At the DFT (PBEsol) level, Zr2CSn MAX phase in P63/mmc (+1.5% biaxial strain in the (0001) plane, other dimensions held) shows a density of states within about 0.2 eV of the Fermi level of 0.394 states/eV per atom, an energy relative to the unstrained cell of 7.220 meV/atom and a mean in-plane stress, positive in tension of 4.475 GPa.
At the PET-OMat-S (machine-learned potential) level, Mg2OsH6 in No. 225 (+1.5% equibiaxial strain in (111)) shows a volume of 8.4 Å³ per atom.
According to DFT (PBE), CsCl-type CsAu in Pm-3m (remark: without LO-TO splitting) has a highest zone-center phonon frequency of 47 cm⁻¹.
According to PET-OMAD-S+D3(BJ) (machine-learned potential), Hg2ZnTe3 in No. 44 has a volume of 31.0 Å³ per atom.
At the MACE-MPA-0 (machine-learned potential) level, TiMoSi2 in No. 25 (+1.5% equibiaxial strain in (001)) (remark: doubtful: it relaxed to a cell whose proportions differ from the given one's by over 8%) shows a volume of 14.4 Å³ per atom.
According to HSE06 hybrid DFT, In3GaAs4 in No. 160 (-0.8% equibiaxial strain in (0001)) has a calculated band gap of 0.37 eV. In experiments on unstrained In0.75Ga0.25As (alloy, F-43m), the band gap is 0.57 eV (12 K, band-to-band photoluminescence peak).
At the DFT (PBE) level, Mg6ZnS7 in No. 166 (uniaxial [0001] strain of +0.75%) shows a volume of 17.7 Å³ per atom.
According to PET-OMat-S (machine-learned potential), an atomically thin sheet of SnSe (remark: without LO-TO splitting) has a highest zone-center phonon frequency of 194 cm⁻¹.
At the DFT-LDA level, WMoSe2Te2 in No. 11 (remark: doubtful: it includes the strain energy of another functional's geometry) shows a formation energy of -0.36 eV per atom.
At the DFT (PBE) level, Sn2LaNbO6 in No. 123 shows a formation energy of -1.80 eV per atom.
At the HSE06@PBE level, Na6BiSbO8 in No. 3 (-4.5% equibiaxial strain in (100)) shows a calculated band gap of 3.01 eV.
At the MACE-MPA-0 (machine-learned potential) level, PbZnS2 in No. 187 shows a lowest optical phonon at the zone centre (negative if imaginary) of -155.9 cm⁻¹.
According to EAM (force field), Fe3CoPt3Ni5 in No. 47 has a volume of 11.8 Å³ per atom.
According to DFT (PBE), an atomically thin sheet of SnO (uniaxial strain of +1.2% parallel to the shortest primitive vector) has an electron affinity of 2.37 eV.
At the HSE06@PBE level, an atomically thin sheet of Sn3Se4S2 (-1% in-plane uniaxial strain perpendicular to the shortest lattice vector) shows an ionization potential of 6.68 eV.
According to DFT-LDA, H-phase Ti2AlN (-0.5% equibiaxial strain in (10-10)) has a calculated band gap of 0.00 eV. In the lab, unstrained Ti2AlN (MAX phase, P63/mmc) shows a band gap of 0 eV (a metal, no gap).
At the DFT (PBE) level, Ge8SiC in No. 44 shows a formation energy of 0.27 eV per atom.
At the r2SCAN meta-GGA level, TiVO4 in No. 65 shows a density of states within about 0.2 eV of the Fermi level of 0.437 states/eV per atom, a spin polarisation near the Fermi level of 100 % and a largest spin moment on one atom of 1.037 μB.
According to PBE+D3(BJ), In2Al3PAs4 in Cm has a formation energy of -0.33 eV per atom.
At the MACE-MPA-0 (machine-learned potential) level, BaNaP6 in Cm (+3.38% shear strain between [001] and [010]) shows an energy relative to the unstrained cell of -0.030 meV/atom and a shear stress of -0.009 GPa.
At the SevenNet-l3i5 (machine-learned potential) level, La2TiRuO6 in No. 123 (external pressure of 4 GPa) shows a volume of 12.4 Å³ per atom.
According to r2SCAN meta-GGA, Hf3Nb3C4 in No. 156 (external pressure of 5 GPa) has a lattice constant a of 3.202 Å, a lattice constant c of 15.62 Å, a density of 10.32 g/cm³ and a mean distance to the nearest neighbour of 2.191 Å.
At the PET-OMat-S (machine-learned potential) level, Mn2CrCo in Pmm2 shows a shear modulus (Hill average) of 99.39 GPa, a Young's modulus (Hill average) of 260.3 GPa, a Poisson's ratio (Hill average) of 0.310, a longitudinal speed of sound in a polycrystal of 6.503 km/s, a transverse speed of sound in a polycrystal of 3.415 km/s and an elastic Debye temperature of 515.1 K.
At the DFT (PBE) level, an atomically thin sheet of WSe2 shows a formation energy of -0.56 eV per atom.
According to DFT-LDA, Mo3TiN4 in No. 166 (in the Zr3TiN4 lattice) has a density of states within about 0.2 eV of the Fermi level of 0.741 states/eV per atom.
At the PBE+D3(BJ) level, ZnSiN2 in R3m shows a calculated band gap of 0.72 eV.
According to DFT (PBE), SrLaGaO4 in No. 107 has a volume of 13.7 Å³ per atom.
According to DFT (PBE), PF4Br in No. 129 (remark: doubtful) has a hole mass (harmonic mean over directions) of 3.334 m_e.
According to r²SCAN+rVV10, WReS3Te in No. 156 has a density of states within about 0.2 eV of the Fermi level of 0.315 states/eV per atom, a spin polarisation near the Fermi level of 46.71 % and a largest spin moment on one atom of 0.593 μB.
According to DFT (PBEsol), Al5InAs6 in P31m has a formation energy of -0.39 eV per atom.
According to DFT (PBEsol), CdZn2S3 in P3m1 has a volume of 21.3 Å³ per atom.
At the CHGNet 0.3.0 (machine-learned potential) level, Sn5S2Se3 in R-3m (-3% uniaxial strain along [100]) shows an energy relative to the unstrained cell of 0.299 meV/atom and a uniaxial stress, positive in tension of -0.093 GPa.